{"formula": "trigonal HfTaFe3Be", "sg": "P-3m1", "xc": "r2SCAN", "atomic volume [Å^3/atom]": 13}
{"formula": "Ti2CS", "sg": "P63/mmc", "xc": "r2SCAN", "atomic volume [Å^3/atom]": 12, "experiment": "volume = 12.49 Å³/atom (diffraction)"}
{"formula": "monoclinic Na2Nb3B12", "sg": "C2/m", "xc": "PBE", "atomic volume [Å^3/atom]": 10}
{"formula": "Gd2SnBr2", "sg": "P-3m1", "xc": "r2SCAN+rVV10", "atomic volume [Å^3/atom]": 32}
{"formula": "monoclinic Hg3Ti5O12", "sg": "P2", "xc": "PBE", "atomic volume [Å^3/atom]": 53}
{"formula": "perovskite cesium cadmium fluoride", "xc": "PBE0", "atomic volume [Å^3/atom]": 18}
{"formula": "tetragonal K2TaO3F", "sg": "I4mm", "xc": "r2SCAN+rVV10", "atomic volume [Å^3/atom]": 15}
{"formula": "Ta2GeC", "sg": "P63/mmc", "xc": "PBE", "atomic volume [Å^3/atom]": 14}